Computed values

Crystal; Symmetry; Case; Method; Remark; Theoretical band gap [eV]; observed
ordered Hg0.6Zn0.4S0.8Te0.2; R3m, rhombohedral; -; HISS; -; 0.85; -
B2CTe; I-42d, tetragonal; -; LDA; doubtful: the gap is so narrow that the bands may be crossed or inverted; 0.11; -
LaTaN2O; Fmm2; -; SCAN; -; 1.23; LaTaN2O (C2/m): band gap 1.99 eV (powder, diffuse reflectance)
Nb4InB2P; P-6m2; -; HSE06; -; 0.00; -
Al3InBN5; R3m, rhombohedral; -; optB88-vdW; -; 1.29; -
Al2GaIn3P6; P3m1, trigonal; -; HSE06; -; 1.72; -
InAl3P2As2; Cmm2; on the lattice of InAl3P2Sb2; GW (G₀W₀@HSE06); -; 1.90; -
Lu4Si3GeO14; Pm; -; HSE06; -; 6.27; -
Fe2Pb2OS2F2; I4/mmm, tetragonal; on the lattice of Ba2Fe2OS2F2; r²SCAN; doubtful: the run may have ended in a false, metastable or unconverged electronic or spin state; 0.00; -
Nb2Sc5O12; C2/m, monoclinic; -1.5% biaxial strain in the (100) plane; LDA; -; 0.00; -
W3MoSO7; Pm; -; rVV10; -; 0.60; -
Ti2LaSi4; I4/mmm, tetragonal; -; HSE06; -; 0.00; -
In2AsSb; R-3m; -; HSE06; -; 0.00; InAs0.50Sb0.50 (alloy, zinc blende, F-43m): band gap 0.11 eV (film, 5 K, magneto-infrared transmission)
Hf2PtS3Se3; P3m1; -; vdW-DF3-opt2; -; 0.23; -
Cu3TaS3Te; R3m; +1.12% shear strain between [0001] and [1-100]; DD-RSH-CAM; -; 2.92; -
ZrSn2F8; C2/m, monoclinic; +1.2% biaxial strain in the (001) plane; DD-RSH-CAM; -; 6.89; -
ordered Cd0.375Hg0.25Zn0.375S; P3m1, trigonal; -; WC; -; 0.51; -
InLa3Ag2; P4/mmm, tetragonal; -; BEEF-vdW; -; 0.00; -
Cd3ZnSe4; R3m; -; GGA-PBEsol; -; 0.52; -
AlGaIn4P6; P3m1, trigonal; -; r²SCAN; -; 1.08; -
FeCeGe3; I4mm, tetragonal; -1% uniaxial strain along [001]; rev-vdW-DF2; -; 0.00; unstrained FeCeGe3 (BaNiSn3 type, I4mm): band gap 0 eV (a metal, no gap)
Al2Zn3S5Se; R3, rhombohedral; -1% biaxial strain in the (0001) plane; HSE06; -; 3.53; -
Cd2MgS3; Immm, orthorhombic; +3% shear strain between [010] and [001]; HSE06; -; 1.64; -
ordered AlAs0.2Sb0.8; I-4m2, tetragonal; -; LDA; -; 0.84; -